DFT-PBEsol gives NiAgAl2 (R-3m) a unit-cell parameter a of 2.806 Å, a c lattice constant of 24.92 Å, a ρ of 6.466 g cm⁻³, a mean NN distance of 2.547 Å and a min. internuclear distance of 2.461 Å. In the lab, Ti (fcc, Fm-3m) shows a = 4.02 Å (film, nanostructure, nanocrystalline, initial growth stage, ion-beam sputtered). In the lab, Ti (α (hcp), P63/mmc) shows a density of 4.508 g/cm³ (298 K). DFT-PBE predicts that Ti (Fm-3m) has a unit-cell parameter a of 4.109 Å, a ρ of 4.584 g cm⁻³, a mean NN distance of 2.905 Å and a min. internuclear distance of 2.905 Å. rev-vdW-DF2 gives GeSb2SeTe3 (R3m) a unit-cell parameter a of 4.219 Å, a c lattice constant of 40.44 Å, a ρ of 6.217 g cm⁻³, a mean NN distance of 2.944 Å and an average interlayer spacing of 13.48 Å. Experimentally, MnZn (Pm-3m) has a = 3.07 Å (diffraction). DFT-PBE predicts that B2 MnZn (Pm-3m) has a unit-cell parameter a of 3.020 Å. In experiments on Te (P3121), a = 4.457, c = 5.927 Å (A8, hexagonal, 298 K). PBE+D3(BJ) gives trigonal Te (P3121) a unit-cell parameter a of 4.297 Å and a c lattice constant of 5.958 Å. DFT-PBEsol gives a Ga dopant on a Sb site (6-fold site) in CaSb2 (P21/m) (on 1 of 16 sublattice sites) a unit-cell parameter a of 4.526 Å, a unit cell dimension b of 4.275 Å, a c lattice constant of 8.706 Å, an average distance from the dopant site to its 6 nearest neighbors of 3.052 Å and a ΔV_atom/V_atom of -0.233 %. DFT-PBEsol gives KCrAs2S7 (C2) a unit-cell parameter a of 8.862 Å, a unit cell dimension b of 9.796 Å, a c lattice constant of 6.336 Å, a ρ of 2.838 g cm⁻³, a mean NN distance of 2.303 Å and an interaxial angle β in the conventional cell of 98.14 degrees. DFT-PBE gives a substitutional Ag impurity in fcc Co (on 1 of 27 sublattice sites) a unit-cell parameter a of 3.544 Å, an average distance from the dopant site to its 12 nearest neighbors of 2.577 Å and a ΔV_atom/V_atom of 2.192 %. DFT-PBEsol predicts that SrPdPtAs2 (Cmme) has a unit-cell parameter a of 6.256 Å, a unit cell dimension b of 6.274 Å and a c lattice constant of 9.963 Å. DFT-PBEsol predicts that an In dopant on a Sn site (next to 4 Sn) in SnGe (P3m1) (on 1 of 12 sublattice sites) has a unit-cell parameter a of 4.287 Å, a c lattice constant of 10.74 Å, an average distance from the dopant site to its 4 nearest neighbors of 2.745 Å and a ΔV_atom/V_atom of -0.674 %. DFT-r2SCAN predicts that In5PAs4 (Cm) has a unit-cell parameter a of 7.430 Å, a unit cell dimension b of 4.291 Å and a c lattice constant of 17.68 Å. DFT-r2SCAN gives MgZnO2 (R-3m) a unit-cell parameter a of 3.001 Å and a c lattice constant of 14.63 Å. DFT-PBEsol gives In5As3Sb2 (R3m) a unit-cell parameter a of 4.428 Å, a c lattice constant of 54.22 Å, a ρ of 5.639 g cm⁻³, a mean NN distance of 2.671 Å and a min. internuclear distance of 2.631 Å. DFT-PBE predicts that MgZn2O3 (P63mc) has a unit-cell parameter a of 3.295 Å and a c lattice constant of 15.73 Å. DFT-PBE gives a Ca dopant on an Y site in CsY2CAs (P4mm) ((001) biaxial strain ε_∥ = +1% (ordered-cell indexing), 25% Ca) a unit-cell parameter a of 4.844 Å, a c lattice constant of 7.606 Å, an average distance from the dopant site to its 2 nearest neighbors of 2.576 Å and a ΔV_atom/V_atom of 0.003 %. rev-vdW-DF2 gives Sn2SSe (Pmc21) a unit-cell parameter a of 4.109 Å, a unit cell dimension b of 4.417 Å, a c lattice constant of 11.52 Å, a ρ of 5.537 g cm⁻³, a mean NN distance of 2.694 Å and an average interlayer spacing of 5.758 Å.